1. SiSb<sub>4</sub>Se<sub>7</sub> (P-3m1): HSE06 computed smallest direct gap 0.376 eV
2. SnSb<sub>2</sub>Se<sub>2</sub>Te<sub>2</sub> (Imm2): PET-MAD-S 1.6 (machine-learned potential) (remark: without LO-TO splitting) top optical phonon 198 cm-1
3. 2H-tungsten diselenide (P6<sub>3</sub>/mmc), +1.12% shear strain between [1-100] and [11-20]: r²SCAN+rVV10 hole mass (harmonic mean over directions) 0.828 m_e, median energy of the optical transitions 4.358 eV, energy relative to the unstrained cell 0.644 meV/atom, shear stress 0.890 GPa; vs experiment: WSe2 (monolayer, P63/mmc): hole mass 0.45 m_e (monolayer, temperature dependence of Shubnikov-de Haas oscillation amplitude)
4. InAl<sub>3</sub>Ga<sub>4</sub>As<sub>6</sub>Sb<sub>2</sub> (Cm): PBEsol volume 24.9 Å³/atom
5. Sc<sub>2</sub>CoO (R-3m), -2% uniaxial strain along [0001]: r2SCAN lattice constant a 3.124 Å, lattice constant c 19.07 Å, density 5.096 g/cm³, mean distance to the nearest neighbour 2.335 Å, shortest distance from Sc to its first shell of neighbours 2.259 Å, longest distance from Sc to its first shell of neighbours 2.259 Å
6. Si<sub>2</sub>S<sub>3</sub> (P-31m): r²SCAN+rVV10 volume 19.2 Å³/atom
7. Sn<sub>2</sub>NiMgO<sub>6</sub> (R3), spins ferromagnetic: LDA largest spin moment on one atom 1.540 μB
8. C<sub>4</sub>H<sub>6</sub>O<sub>2</sub> (Fdd2), at 2 GPa: HSEsol computed band gap 6.09 eV
9. RbCdCO<sub>3</sub>H (P-6m2): PBEsol (remark: doubtful) hole mass (harmonic mean over directions) 3.761 m_e
10. Sc<sub>2</sub>Y<sub>3</sub>SiTe<sub>5</sub> (C2/m), -0.8% biaxial strain in the (010) plane: N12 density of states within about 0.4 eV of the Fermi level 0.310 states/eV per atom
11. Ni<sub>4</sub>PtFeMn<sub>4</sub> (P4mm): PBEsol+DMFT largest lasting moment of a d shell in the paramagnet 3.649 μB, largest instantaneous moment of a d shell 3.784 μB
12. cubic SrVO3 (Pm-3m), +6.75% shear strain between [110] and [001]: vdW-DF2 density of states within about 0.2 eV of the Fermi level 0.403 states/eV per atom, spin polarisation near the Fermi level 46.44 %, largest spin moment on one atom 0.765 μB, energy relative to the unstrained cell 19.39 meV/atom, shear stress 7.495 GPa
13. Rh<sub>3</sub>BaGe<sub>2</sub> (P6/mmm): r²SCAN-L computed band gap 0.00 eV
14. In2Ga3P4As (Cm): HSE06 computed band gap 1.69 eV
15. Ce2PdIn8 (P4/mmm), at 4 GPa: PBEsol volume 22.5 Å³/atom
16. Hf<sub>5</sub>Te<sub>4</sub> (I4/m): HSE06 computed band gap 0.00 eV
17. RuTi<sub>2</sub>PbO<sub>6</sub> (Fm-3m), at 8 GPa: SCAN (remark: doubtful: a missing or small moment may come from starting with too little spin, or none) net moment 0.00 μB/atom
18. NbSn<sub>2</sub>TiS<sub>8</sub> (P3m1): r²SCAN+D3(BJ) volume 21.1 Å³/atom
19. WLaMg<sub>2</sub>O<sub>6</sub> (R3): PBEsol computed band gap 0.00 eV
20. V2Mn3Au (P63/mmc): HSE06 volume 12.7 Å³/atom
21. Mn<sub>6</sub>Te<sub>5</sub>S (R3), +1.6% uniaxial strain along [11-20]: LDA largest spin moment on one atom 4.246 μB
22. NiFe<sub>2</sub>Rh<sub>6</sub>Ti<sub>3</sub> (C2/m): PBEsol net moment 0.39 μB/atom
23. CoV (Pm-3m), +3% uniaxial strain along [111]: LDA volume 11.4 Å³/atom
24. HfRh5 (Cmmm), +3% biaxial strain in the (100) plane, other dimensions held: MS-PBEl density of states within about 0.2 eV of the Fermi level 1.109 states/eV per atom